Within r2SCAN+rVV10//rev-vdW-DF2, ε-Ti<sub>2</sub>N (remark: not checked against measurements) is found to have a ΔE<sub>f</sub> of -1.52 eV per atom. As measured, it has a formation enthalpy of -397.4 kJ/mol, or -1.373 eV/atom (handbook value quoted as experimental). Within PBEsol on r2SCAN geometries, NbN in P-6m2 is found to have a ΔE<sub>f</sub> of -1.33 eV per atom. Experimentally, NbN (phase not stated) has a formation enthalpy of -59 kcal/mol (298 K). MoSi2-type ZnTi<sub>2</sub> was studied in r2SCAN+rVV10//rev-vdW-DF2 (remark: not checked against measurements), where its ΔE<sub>f</sub> equals -0.20 eV per atom. Within RPBE//rev-vdW-DF2, Pt3I8 in P41212 (remark: not checked against measurements) is found to have a ΔE<sub>f</sub> (from solid Pt and I₂ gas) of -0.14 eV per atom. NbF<sub>5</sub> in C2/m was studied in r2SCAN+rVV10//rev-vdW-DF2 (remark: not checked against measurements; has imaginary modes), where its ΔE<sub>f</sub> equals -3.36 eV per atom. When it is measured, the formation enthalpy is -1813.8 kJ/mol (298 K). Within rev-vdW-DF2, nickelphosphide (Ni<sub>3</sub>P) (remark: not checked against measurements) is found to have a ΔE<sub>f</sub> (from solid Ni and black phosphorus) of -0.44 eV per atom. MoOF4 in P21/c was studied in optB88-vdW//rev-vdW-DF2 (remark: not checked against measurements; has imaginary modes), where its ΔE<sub>f</sub> (from solid Mo and O₂ gas and F₂ gas) equals -2.59 eV per atom. NbO in Pm-3m was studied in r2SCAN+rVV10//rev-vdW-DF2 (remark: not checked against measurements; has imaginary modes), where its ΔE<sub>f</sub> equals -2.27 eV per atom. In experiments on NbO (Pm-3m), the formation enthalpy is -418.2 kJ/mol (298 K). hexagonal WC in P-6m2 was studied in r2SCAN+rVV10//rev-vdW-DF2 (remark: not checked against measurements), where its ΔE<sub>f</sub> equals -0.20 eV per atom. In the lab, WC (P-6m2) shows a formation enthalpy of -0.21 eV/atom (simple hexagonal metal sublattice, 298 K). Nb<sub>2</sub>P in Pmma was studied in r2SCAN+rVV10//rev-vdW-DF2 (remark: not checked against measurements), where its ΔE<sub>f</sub> (from solid Nb and black phosphorus) equals -0.95 eV per atom. MoCl2 in Cmce was studied in optB88-vdW//rev-vdW-DF2 (remark: not checked against measurements), where its ΔE<sub>f</sub> equals -1.14 eV per atom. As measured, it has a formation enthalpy of -67.4 kcal/mol (298 K). rock salt HfN was studied in rev-vdW-DF2 (remark: not checked against measurements), where its ΔE<sub>f</sub> equals -1.85 eV per atom. In the lab, it shows a formation enthalpy of -369.4 kJ/mol (NaCl type).